CrF2O8P2V (P-1) was studied in DFT-r2SCAN, where its largest on-site spin moment equals 2.492 μB. the Ca5MnP4(0 1 0) surface (Cm) (6.1 Å slab) was studied in DFT-r2SCAN (remark: not the ground state), where its largest on-site spin moment equals 4.044 μB. the GdP5(0 0 1) surface (P2_1/m) (15.5 Å slab) was studied in DFT-PBEsol, where its largest on-site spin moment equals 6.984 μB. Within DFT-PBEsol, a neutral H vacancy in a sheet of LiH2N (48-atom cell) (remark: doubtful: the result may have an error that comes from the set-up or the analysis) is found to have a largest on-site spin moment of 0.268 μB. Within DFT (LDA), a nanosheet of Cl6CrTi is found to have a largest on-site spin moment of 2.911 μB. Within DFT-r2SCAN, Rb5CoTeO2 (P4/mmm) is found to have a largest on-site spin moment of 1.765 μB. the F6ReSr(0 0 1) surface (Fm-3m) (13.0 Å slab) was studied in r2SCAN+rVV10, where its largest on-site spin moment equals 1.766 μB. Within DFT-PBEsol, H6CoN2Cl2 (Imma) is found to have a largest on-site spin moment of 0.873 μB. Within DFT-r2SCAN, Rb2FeI4 (P21) is found to have a largest on-site spin moment of 3.512 μB. Within r2SCAN+rVV10, Co3O12Te4Zn (P-1) (remark: not the ground state) is found to have a largest on-site spin moment of 2.631 μB and a mixing enthalpy with respect to Pnma CoTeO3 and Pnma ZnTeO3 of 0.079 meV/atom. copper aluminate (Fddd) was studied in HSEsol (remark: doubtful: it relaxed to a cell whose proportions differ from the given one's by over 8%), where its largest on-site spin moment equals 0.793 μB. Within HISS, Rb3TiCl6 (R-3) is found to have a largest on-site spin moment of 0.893 μB. Within DFT-r2SCAN, Cu(Mg) (5-fold site) in magnesium boron nitride (P4/mmm) (site fraction 1/24) is found to have a largest on-site spin moment of 0.184 μB. Within r2SCAN+D3(BJ), a nanosheet of I6Mg2V (P-31m) (1L nanosheet) is found to have a largest on-site spin moment of 2.785 μB. Within SOGGA, lithium manganese(III) oxide (Fddd) is found to have a largest on-site spin moment of 3.448 μB. In experiments on LiMnO2 (Pmmn), the ordered moment is 3.69 μB (for Mn, at 11 K, by neutron diffraction, on a powder). Within LDA+U, CaNi4O8 (R-3m) is found to have a largest on-site spin moment of 1.744 μB. Within DFT-HSE06, N(O) (3-fold site) in antarcticite (CaCl2H12O6) (site fraction 1/12) (remark: doubtful: the result may have an error that comes from the set-up or the analysis) is found to have a largest on-site spin moment of 0.314 μB. V(Li)⁰ (site 2 of 2) in IrLi3O4 (P-1) (calculated in a cell of 32 atoms) was studied in DFT-r2SCAN, where its largest on-site spin moment equals 0.930 μB. A nanosheet of Te4VZr (P2/m) (2-layer slab) was studied in TM, where its largest on-site spin moment equals 1.499 μB. AgNiSO4F (P-1) was studied in DFT-r2SCAN, where its largest on-site spin moment equals 1.721 μB. Ba3Cl4EuH4 (I4mm) was studied in LDA+U, where its largest on-site spin moment equals 6.760 μB. Within r2SCAN+D3(BJ)-ATM, the (100) surface of VRu4Ge3 (I4/mmm) (10.6 Å film) is found to have a largest on-site spin moment of 0.000 μB. Al2Pu (Fd-3m) was studied in PBEsol+SOC, where its largest on-site spin moment equals 4.541 μB and its highest atom-resolved orbital moment mL in absolute value equals 2.394 μB. FeNa2Se2 (Ibam) was studied in TASK (remark: not the ground state), where its largest on-site spin moment equals 3.508 μB. BaBi2NiO12SrTe2 (R3) was studied in DFT-PBEsol, where its largest on-site spin moment equals 1.526 μB and its mixing enthalpy with respect to R-3 Ba2Bi2NiTe2O12 and R-3 Sr2Bi2NiTe2O12 equals 3.154 meV/atom. GeO4U (I4_1/a) was studied in PBEsol+SOC (remark: doubtful: the moment doesn't fit the electron count, so bands are partly filled on this k-mesh), where its largest on-site spin moment equals 1.610 μB and its highest atom-resolved orbital moment mL in absolute value equals 2.197 μB. Within DFT-PBEsol, Ag2Cr2MnS6 (C2/m) is found to have a largest on-site spin moment of 2.933 μB. Within DFT-r2SCAN, Ir substituting for I in KIO2F2 (Pca21) (1 in 4) (remark: doubtful) is found to have a largest on-site spin moment of 0.776 μB. the double perovskite Ca2CrO6Sb(0 1 0) surface (11.0 Å slab) was studied in DFT-r2SCAN, where its largest on-site spin moment equals 2.466 μB. Au2CoIn2 (P3m1) was studied in DFT-PBEsol, where its largest on-site spin moment equals 1.064 μB. Br3FeTl (Pnma) was studied in DFT-HSE06, where its largest on-site spin moment equals 3.681 μB. A (110) surface slab of IrMnTaTi (~9 Å thick, outermost Ir replaced by Co) was studied in DFT-PBEsol (remark: doubtful), where its largest on-site spin moment equals 0.392 μB.